Calculated properties

K3TaSe6 (P1) (no spin) was studied in r²SCAN, where its calculated band gap equals 1.29 eV. Within GGA-PBE, F6 Pb1 Pd1 (R-3, no. 148) is found to have a calculated least direct gap of 1.83 eV. Li2 S4 W1 (I-42m, no. 121) was studied in r²SCAN, where its formation energy equals -0.96 eV per atom. Within r2SCAN+U, Cd2VO3(PO4) (P21) is found to have a volume of 13.8 Å³ per atom. F1 O1 Pu1 (P4/nmm, no. 129) was studied in r²SCAN, where its calculated band gap equals 0.46 eV. Cu2 Ni3 Sb3 Sr1 (Cmcm, no. 63) was studied in r²SCAN, where its formation energy equals -0.29 eV per atom. Cs3AgSn4 (Imm2) was studied in HSE, where its calculated least direct gap equals 1.30 eV. Within rev-vdW-DF2, MgIn2Te4 (I-4) is found to have a volume of 35.5 Å³ per atom. Within HSE, Au4 Cl1 K5 (R-3m, no. 166) is found to have a calculated least direct gap of 2.34 eV. Hg1 Li2 Mg1 (F-43m, no. 216) was studied in r²SCAN, where its formation energy equals -0.29 eV per atom. scheelite-type AgReO4 was studied in HSE, where its calculated band gap equals 3.59 eV. B4 Co11 Lu3 (P6/mmm, no. 191) was studied in r²SCAN, where its formation energy equals -0.31 eV per atom. Cl4 Cu2 Pd1 (P21/c, no. 14) was studied in HSE06 with spin-orbit coupling, where its excess of the least direct gap over the band gap with spin-orbit coupling in HSE06 equals 0.25 eV. Within r2SCAN+rVV10, I1 Lu1 O1 (Pnma, no. 62) is found to have a volume of 22.5 Å³ per atom. Experiment gives I1 Lu1 O1 (P4/nmm) a volume of 22.80 Å³/atom (293 K, diffraction). LaZnSn (P-6m2) was studied in r²SCAN, where its density equals 6.76 g/cm³, its cohesive energy equals 3.61 eV/atom and its states at Fermi level equals 0.56 per eV per atom. Within GGA-PBE, As2 Na1 Sn2 (R-3m, no. 166) is found to have a volume of 26.8 Å³ per atom. As measured, it has a volume of 25.55 Å³/atom (diffraction).